| Compound | Symmetry | System | Functional | Result | measured |
|---|---|---|---|---|---|
| Se$_{2}$SnZn | - | nanosheet, both in-plane lattice constants changed by +1.2% | r²SCAN | nearest-neighbor distance averaged over all atoms 2.568 Å; geometric thickness (center to center of the outermost atoms) 4.830 Å; shortest Se–neighbor distance in the first coordination shell 2.388 Å; largest Se–ligand distance in the first coordination shell 2.748 Å | - |
| Mg$_{2}$O$_{6}$SnZr | R3 | - | GGA-PBEsol | lowest optical phonon frequency at Γ (imaginary shown as negative) 191.8 1/cm; relative permittivity ε$_{r}$ (electronic contribution, averaged over directions) 4.152; direction-averaged n(0) 2.038; optical anisotropy Δn (n$_{e}$ − n$_{o}$) -0.024 | - |
| Ni$_{4}$PdPt$_{3}$ | Pmm2 | - | GGA-PBEsol | unit-cell edge length a 2.667 Å; lattice constant b 3.604 Å; lattice constant c 10.70 Å; calculated density 14.97 g/cm³; nearest-neighbor distance averaged over all atoms 2.519 Å | - |
| C$_{5}$FeO$_{5}$ | C2/c | P = 0.5 GPa | r2SCAN+D3(BJ) | atomic volume 14.4 Å^3/atom | C5FeO5 (C2/c) at ambient pressure: volume 16.01 Å³/atom (diffraction) |
| GeSc$_{2}$Se$_{4}$ | C2/m | - | HSE | calculated density 4.620 g/cm³; nearest-neighbor distance averaged over all atoms 2.689 Å; unit-cell edge length a 14.61 Å; lattice constant b 3.884 Å; lattice constant c 6.729 Å; lattice angle β of the conventional cell 115.7 degrees | - |
| F$_{14}$N$_{2}$Pd | I4/m | ε$_{biax}$ = +3% in the (001) plane | rev-vdW-DF2 | calculated energy gap 1.84 eV | - |
| lithium hexafluoromolybdate(IV) (Li$_{2}$MoF$_{6}$) | P312 | ε$_{biax}$ = -1% in the (0001) plane | PET-OMat-S (machine-learned potential) | atomic volume 11.7 Å^3/atom | unstrained Li2MoF6 (P42/mnm): volume 11.21 Å³/atom (diffraction) |
| B$_{2}$Co$_{3}$Zn$_{2}$ | Cmmm | at the lattice parameters of Co$_{3}$Al$_{2}$B$_{2}$ | r²SCAN | magnetization M 0.46 μB per atom | - |
| Cd$_{3}$MgS$_{6}$Zn$_{2}$ | P3m1 | - | LDA | effective mass of electrons 0.15 m_0 | - |
| copper(I) antimonide (Cu$_{3}$Sb) | Pm-3m | - | MS-PBEl | calculated energy gap 0.00 eV | - |
| Br$_{4}$C$_{4}$S$_{3}$ | P-1 | P = 2 GPa | DD-r2SCANH | calculated direct band gap 3.194 eV | - |
| InGaAlAs3 | P3m1 | - | PET-MAD-S 1.6 (machine-learned potential) | G$_{Hill}$ 33.42 GPa; Young's modulus (Voigt–Reuss–Hill average) 84.96 GPa; C11 111.7 GPa; C12 38.73 GPa; C13 33.12 GPa; C33 123.9 GPa | - |
| AuCaZn$_{3}$ | I4mm | - | GGA-PBEsol | lowest optical phonon frequency at Γ (imaginary shown as negative) 73.01 1/cm | - |
| Co$_{2}$Fe$_{8}$Mn | C2/m | - | MACE-MPA-0 (machine-learned potential) | G$_{Hill}$ 92.77 GPa; Young's modulus (Voigt–Reuss–Hill average) 240.4 GPa; ν$_{H}$ 0.296; longitudinal wave velocity of the polycrystalline aggregate 6.333 km s⁻¹; polycrystalline transverse sound velocity 3.410 km s⁻¹; Θ$_{D}$ (elastic) 498.9 K | - |
| CdO$_{4}$Zn$_{3}$ | Cm | - | r²SCAN | atomic volume 12.9 Å^3/atom | - |
| HfZrTi2Nb4Ge4 | Amm2 | - | SCAN | density of states within about 0.4 eV of the Fermi energy 0.522 states/eV per atom | - |
| HgMgTe$_{2}$ | P3m1 | - | PET-OMat-S (machine-learned potential) | atomic volume 35.7 Å^3/atom | - |
| AgAu$_{2}$Cu$_{2}$In | P-6m2 | - | SevenNet-l3i5 (machine-learned potential) | C11 130.4 GPa; C12 134.2 GPa; C13 84.93 GPa; C33 185.1 GPa; C44 4.90 GPa | - |
| Rb2Cu2STe | Amm2 | - | PET-MAD-S 1.6 (machine-learned potential) | formation energy from the elements -0.80 eV per atom | - |
| CsNa$_{2}$Se$_{4}$Ta | I-42m | - | LDA | atomic volume 30.5 Å^3/atom | - |
| Ru$_{4}$Si$_{6}$Y | I-42m | uniaxially strained by -3% along [110] | r²SCAN | avg. transverse strain ε$_{T}$ 0.921 % | - |
| In3GaAs4 | R-3m | - | GGA-PBEsol | atomic volume 21.6 Å^3/atom | - |
| CoGa$_{2}$MgRh$_{4}$ | P4/mmm | - | HISS | calculated energy gap 0.00 eV | - |
| CaO$_{10}$V$_{4}$ | Pmm2 | AFM stacking of FM (100) layers | r²SCAN | atomic volume 12.8 Å^3/atom | - |
| AlC$_{2}$OTi$_{4}$ | P-6m2 | - | PBEsol+DMFT | maximum PM-phase persistent d-shell moment 0.027 μB; largest equal-time local magnetic moment of any d shell 1.560 μB; quasiparticle mass renormalization 1.143 | - |
| WFe2Pt | I-4m2 | - | HSE | density of states within about 0.2 eV of the Fermi energy 0.367 states/eV per atom; spin polarization around the Fermi energy -38.50 %; max. atomic spin moment m$_{s}$ 2.929 μB | - |
| Al$_{5}$Co$_{4}$Ta | P4/mmm | - | HISS | calculated energy gap 0.00 eV | - |
| CoCuFe$_{2}$Ni | P4mm | - | PET-OMat-S (machine-learned potential) | C44 92.33 GPa; ν$_{H}$ 0.338; longitudinal wave velocity of the polycrystalline aggregate 5.066 km s⁻¹; polycrystalline transverse sound velocity 2.505 km s⁻¹; Θ$_{D}$ (elastic) 372.4 K | - |
| wurtzite magnesium selenide | - | uniaxially strained by -1.5% along [11-20] | WC | m$_{h}$* (harmonic average over directions) 0.554 m_0; ΔE vs. the undeformed cell 0.744 meV atom⁻¹; uniaxial stress σ (positive in tension) -0.604 GPa | - |
| Ag$_{2}$Al$_{9}$Cu$_{4}$ | C2/m | +1.5% strain along [010], no Poisson relaxation | N12 | density of states within about 0.4 eV of the Fermi energy 0.329 states/eV per atom; ΔE vs. the undeformed cell 1.423 meV atom⁻¹; uniaxial stress σ (positive in tension) 2.452 GPa | - |
| BrI$_{2}$NbO | C2/m | P = 2 GPa | HSE06+D3 | largest Nb–ligand distance in the first coordination shell 1.909 Å; relative volume change -11.14 % | - |
| Fe$_{2}$PdRh$_{5}$ | I4/mmm | - | r²SCAN | magnetization M 0.00 μB per atom | - |